TlPbTeBr in R3m, at the lattice parameters of TlPbTeCl; WC; calculated smallest valence-to-conduction band gap at the same k-point: 0.779 eV
KNbO3 in Amm2, +1.6% biaxial strain in the (010) plane, other dimensions held; DD-r2SCANH; calculated smallest valence-to-conduction band gap at the same k-point: 5.069 eV
CdAl2SiN4 in I-42m, at 10 GPa; rSCAN; calculated smallest valence-to-conduction band gap at the same k-point: 3.943 eV
Sc3In2Al2N7 in R-3m, +1% biaxial strain in the (0001) plane; PBE0; calculated smallest valence-to-conduction band gap at the same k-point: 3.098 eV; total energy per atom referenced to zero strain: 3.479 meV per atom; mean in-plane normal stress in the tension-positive convention: 5.103 GPa
Cd3ZnS3Te in Pm; DFT (PBEsol); calculated smallest valence-to-conduction band gap at the same k-point: 0.734 eV
LaCu2BiO2Te2 in P4mm; WC (remark: doubtful: the gap is so narrow that the bands may be crossed or inverted); calculated smallest valence-to-conduction band gap at the same k-point: 0.148 eV
Sr2ZnO2Br2 in C2/m, -0.5% biaxial strain in the (100) plane; B3LYP+SOC; calculated smallest valence-to-conduction band gap at the same k-point: 5.482 eV
AgGaPH in P3m1; HSE06 hybrid DFT; calculated smallest valence-to-conduction band gap at the same k-point: 2.574 eV; harmonic average of the effective mass of holes over crystal directions: 0.296 m_0
BPS4 in I222; HSE06+D3 (remark: doubtful: it relaxed to a cell whose proportions differ from the given one's by over 8%); calculated smallest valence-to-conduction band gap at the same k-point: 3.772 eV; vs experimental value: BPS4 (alloy, Ibam): band gap = 3.3 eV (UV-vis-NIR spectroscopy)
ordered Zr0.5Ti0.5S2 in P-3m1; rev-vdW-DF2; calculated smallest valence-to-conduction band gap at the same k-point: 0.390 eV
K2Cd2OSe2 in C2/m, biaxially strained by +1.5% in the (010) plane; evGW@r2SCAN; calculated smallest valence-to-conduction band gap at the same k-point: 2.833 eV
ordered Mg0.75Zn0.25O in P3m1, ε_[0001] = -2%, uniaxial; HSE06 hybrid DFT; calculated smallest valence-to-conduction band gap at the same k-point: 3.804 eV
KHSe in R3m; DFT (PBEsol); calculated smallest valence-to-conduction band gap at the same k-point: 2.578 eV
Ca4ZnSe5 in R-3m; HSE06 hybrid DFT; calculated smallest valence-to-conduction band gap at the same k-point: 2.964 eV
Y4Se3O4 in Amm2, at the lattice parameters of La4Se3O4; PBEsol0 (remark: doubtful: the k-mesh, or the interpolation on it, may be too coarse); calculated smallest valence-to-conduction band gap at the same k-point: 2.750 eV
HgSc4As4Se in R3m, ε_[11-20] = -1.5%, uniaxial; HSE06 hybrid DFT; calculated smallest valence-to-conduction band gap at the same k-point: 2.080 eV; total energy per atom referenced to zero strain: 0.645 meV per atom; uniaxial tensile stress (negative in compression): -0.494 GPa